First-principles data

Crystal, Symmetry, System, Method, Remark, Result, experimental value
LaSbO4, Pbcn, "(010)-oriented surface, 12.9 Å slab", PBEsol, -, calculated band gap 2.76 eV, -
Al4PAs2Sb, Pmm2, -, GFN1-xTB (tight binding), -, volume 22.3 Å³/atom, -
NbSiC2, R3m, "(11-20)-oriented surface, 6.4 Å slab", r2SCAN+rVV10, doubtful: it includes the strain energy of another functional's geometry, surface energy 2.02 J/m2, -
GeSn3PO7, Pmm2, middle pair, LDA, doubtful: it includes the strain energy of another functional's geometry, interaction energy of the pair (negative for attraction) -1.406 eV, -
FeCoNi2, Pmmm, "(110) surface, 6.0 Å film", PW91, -, density of states within about 0.2 eV of the Fermi level 0.947 states/eV per atom; spin polarisation near the Fermi level -72.70 %; largest spin moment on one atom 2.933 μB, -
WS2, P63/mmc, "sheet, 1 layer", PBE, -, electron affinity 3.60 eV, "WS2 (R3m): electron affinity = 3.62 eV (film, 1 layer, inverse photoemission with UPS)"
Ru-Rh compound RuRh, R-3m, -, PW91, doubtful: it includes the strain energy of another functional's geometry, energy of formation 0.07 eV/atom, -
Zr2GeSiO8, Cmm2, "neutral vacancy on the zirconium sublattice (V_Zr) (site 2 of 2), 24-atom supercell", PBE+rVV10L, -, net spin moment of the cell 3.91 μB; largest spin moment on one atom 0.466 μB, -
Cs-Rb compound Cs2Rb, Fmmm, "(010)-oriented surface, 11.3 Å slab", PBEsol, -, mean distance to the nearest neighbour 5.042 Å; distance between the film's outermost nuclei 8.021 Å; shortest distance between two atoms 4.964 Å, -
D023 ZrAl3, I4/mmm, "neutral vacancy on the aluminum sublattice (V_Al) (site 1 of 3), 40-atom supercell", LDA, -, density of states within about 0.4 eV of the Fermi level 0.328 states/eV per atom, -
Ti4CN, I-4m2, "(100)-oriented surface, 6.2 Å slab", PET-OMAD-S (machine-learned potential), -, surface energy 1.95 J/m2, -
HfTiO4, C2/m, "(100) surface, 10.0 Å film", PBE+U, -, electron affinity 3.29 eV, -
AlInGaPSb2, C2221, "(110)-oriented surface, 17.2 Å slab", r2SCAN+rVV10, doubtful: it includes the strain energy of another functional's geometry, surface energy 0.81 J/m2, -
Pd-Li-Bi compound Pd2LiBi, Fm-3m, "(110)-oriented surface, 4.6 Å slab", PBEsol, -, mean distance to the nearest neighbour 2.623 Å; distance between the film's outermost nuclei 2.750 Å; shortest distance between two atoms 2.582 Å, -
SnGe3Se4, P21/m, "nanosheet, 1 monolayer", rev-vdW-DF2, -, hole mass (harmonic mean over directions) 0.201 m_e, -
Ag-Cu-Al compound Ag2CuAl3, P3m1, "gallium-for-aluminum substitution (Ga_Al) (next to 3 Ag and 9 Al), 1/12 substitution", PBE, -, lattice constant a 2.913 Å; lattice constant c 13.09 Å; mean distance from the doped site to its 12 nearest neighbours 2.863 Å; change in volume per atom 0.240 %, -
KNaSe, F-43m, "Sb substituting for Se, 1 in 8", r2SCAN, -, substitution energy 3.19 eV, -
Ga3N2As, Imm2, "(100)-oriented surface, 5.1 Å slab", PBEsol, -, mean distance to the nearest neighbour 1.989 Å; distance between the film's outermost nuclei 4.481 Å; shortest distance between two atoms 1.869 Å, -
K2NiF4-type Ba2RuO4, I4/mmm, -, PBE, -, volume 15.8 Å³/atom, -
Ti-Cu-Al compound TiCuAl2, P4/mmm, "(110)-oriented surface, 4.0 Å slab", PBEsol, -, work function 4.08 eV, -
ZnSiCS, R3m, "(11-20)-oriented surface, 9.9 Å slab", PBEsol+D3(BJ), doubtful: it includes the strain energy of another functional's geometry, surface energy 1.40 J/m2, -
NbW3S8 (niobium tungsten sulfide), Cm, -, LDA, -, density of states within about 0.4 eV of the Fermi level 0.304 states/eV per atom, -
MgZn3F8, Immm, -, SevenNet-l3i5+D3(BJ) (machine-learned potential), -, volume 11.8 Å³/atom, -
Lu-Th-Al compound LuThAl6, P-6m2, -, r2SCAN+SOC, -, energy of formation -0.42 eV/atom, -